Calculated properties

Crystal, Symmetry, Case, Functional, Remark, Result, experiment
Au2Si, Cmcm, -, PBEsol, -, density of electronic states g(E) within roughly 0.2 eV on either side of the Fermi level 0.237 states/eV per atom; total energy with respect to the Fm-3m structure 49.65 meV per atom, -
Pb2ZrTaO6, R3m, -, r²SCAN, -, formation enthalpy -2.5 eV atom⁻¹, -
Ga2AlNSb2, P3m1, -, r²SCAN, -, softest optical mode frequency at q = 0 (negative if unstable) 33.34 cm⁻¹, -
LuScTe2BrCl, Pmm2, "+3% (001) biaxial strain, out-of-plane dimension fixed", vdW-DF-cx, -, theoretical smallest valence-to-conduction band gap at the same k-point 1.135 eV, -
Sr3CuAg2As3, R32, -, TM, -, density of electronic states g(E) within roughly 0.2 eV on either side of the Fermi level 0.205 states/eV per atom, -
Cu7Ge, Fm-3m, shear strain of +1.5% between the [110] and [001] directions, HSE06, -, theoretical band gap 0.0 eV, -
scheelite-type ZrGeO4, -, under an applied pressure of 15 GPa, PBEsol, without LO-TO splitting, highest Γ-point phonon frequency 819 cm⁻¹, "ZrGeO4 (I41/a) at ambient pressure: highest zone-centre phonon 802 cm⁻¹ (powder, Raman spectroscopy)"
CdIn2SnO6, R3, +3% axial strain in the [1-100] direction, PBEsol, -, theoretical smallest valence-to-conduction band gap at the same k-point 0.905 eV, -